Simulation summary

O4SeTi in Cmmm, No. 65 was studied in PBEsol, where its atomic volume equals 10.9 A^3/atom. Si8Ta3Ti5 in Pmm2, No. 25 was studied in PBE, where its atomic volume equals 15.1 A^3/atom. Within LDA, Ca2NbO6Sn in P4/mmm, No. 123 is found to have an atomic volume of 12.7 A^3/atom. In the lab, GaInO3 (P63/mmc) shows a volume of 11.42 Å³/atom (diffraction). Within LDA, GaInO3 in Cm, No. 8 is found to have an atomic volume of 11.6 A^3/atom.